Simulation summary

Crystal; Symmetry; Case; Theory; Remark; Result; measured
Co; Fm-3m; -; r²SCAN; -; bulk modulus 214 GPa; bulk modulus 182 GPa (300 K)
beta-AuMn; -; -; GGA-PBE; not the ground state; volume 16.6 Å³/atom; -
tetragonal ordered Sn₀.₅Ge₀.₅C₃; #111; under 6 GPa; GGA-PBEsol; -; volume 9.1 Å³/atom; -
antiperovskite Fe₃ZnC; -; -; PET-OMat-S (machine-learned potential); -; "longitudinal speed of sound in a polycrystal 6.126 km/s; transverse speed of sound in a polycrystal 3.353 km/s; elastic Debye temperature 506.1 K"; -
ErTiC4; Pmmm; on the lattice of ErHfC4; r²SCAN; -; "density of states within about 0.2 eV of the Fermi level 0.510 states/eV per atom; spin polarisation near the Fermi level -44.45 %; largest spin moment on one atom 2.707 μB"; -
rhombohedral Co₃Sn₂S₂; #166; spin-unpolarized; vdW-DF-cx; doubtful: the smearing may have much effect on the result; energy relative to the ferromagnetic start 3.97 meV per Co atom; -
tetragonal Si₃C; #115; -; LDA; -; "density of states within about 0.2 eV of the Fermi level 0.156 states/eV per atom; mean Fermi velocity 4.162 10⁵ m/s"; -
wurtzite InN; P63mc; +3% biaxial strain in the (10-10) plane; GGA-PBEsol; -; "lattice constant c 5.888 Å; density 6.678 g/cm³; mean distance to the nearest neighbour 2.171 Å; shortest distance from N to its first shell of neighbours 2.171 Å; longest distance from N to its first shell of neighbours 2.200 Å; strain normal to the (10-10) plane -2.596 %"; "unstrained InN (P63mc): a = 3.533, c = 5.693 Å (300 K); unstrained InN (wurtzite, P63mc): density 6.88 g/cm³ (300 K)"
Fe2CoCu; Cmcm; -; BLYP; -; magnetic moment 1.65 μB/atom; -
Au7Ag; Pmmm; +1.5% uniaxial strain along [001], other dimensions held; GGA-PBEsol; -; density of states at the Fermi level 0.303 states/eV per atom; -
rhombohedral Li₂NbBiO₆; #146; -1% equibiaxial strain in (0001); SevenNet-0 (machine-learned potential); -; volume 12.2 Å³/atom; -
orthorhombic MgSnP₂; #46; -; GGA-PBE; -; volume 31.0 Å³/atom; -
tetragonal LaInAs; #109; -; PET-OMat-S (machine-learned potential); -; lowest optical phonon at the zone centre (negative if imaginary) 40.50 cm⁻¹; -
cubic Zr₄CN₃; #221; -; GGA-PBE; doubtful: it includes the strain energy of another functional's geometry; formation energy -1.58 eV/atom; -
Pb2ZrTiO6; I4/m; -; GGA-PBEsol; -; calculated band gap 2.09 eV; -
HfGeO4; P2/c; -; MACE-MPA-0 (machine-learned potential); -; "shear modulus (Hill average) 76.83 GPa; Young's modulus (Hill average) 199.1 GPa; Poisson's ratio (Hill average) 0.296; longitudinal speed of sound in a polycrystal 5.640 km/s; transverse speed of sound in a polycrystal 3.038 km/s; elastic Debye temperature 461.4 K"; -
rhombohedral ZnBi₂SnO₆; #146; +0.5% uniaxial strain parallel to [112̄0]; GGA-PBEsol; -; "lattice constant a 5.704 Å; lattice constant c 14.20 Å; density 8.654 g/cm³; mean distance to the nearest neighbour 2.092 Å; shortest distance from O to its first shell of neighbours 2.032 Å; longest distance from O to its first shell of neighbours 2.492 Å"; -
Ni; Fm-3m; -; GGA-PBEsol; -; magnetic moment 0.66 μB/atom; saturation moment per atom 0.61 μB (fcc, 298 K)
FePtNi2; P2/m; -; EAM (force field); -; "shear modulus (Hill average) 58.79 GPa; Young's modulus (Hill average) 159.9 GPa; Poisson's ratio (Hill average) 0.360; longitudinal speed of sound in a polycrystal 4.512 km/s; transverse speed of sound in a polycrystal 2.112 km/s; elastic Debye temperature 312.7 K"; -
TiNbS3Se; P3m1; -; rev-vdW-DF2; -; calculated band gap 0.00 eV; -
trigonal PbZn₅S₆; #156; -; GGA-PBE; -; electron effective mass 0.80 m_e; -
monoclinic ordered Ga₀.₅In₁.₅O₃; #6; +1% uniaxial strain parallel to [100]; GGA-PBEsol; -; "lattice constant a 5.972 Å; lattice constant b 3.383 Å; lattice constant c 6.506 Å; density 6.770 g/cm³; mean distance to the nearest neighbour 2.034 Å; shortest distance from O to its first shell of neighbours 1.859 Å"; -
CsBiF6; R-3; -0.5% biaxial strain in the (0001) plane; GGA-PBE; -; calculated band gap 2.93 eV; -
trigonal HfSnS₂Se₂; #156; -1.2% equibiaxial strain in (0001); LDA; -; calculated band gap 0.22 eV; -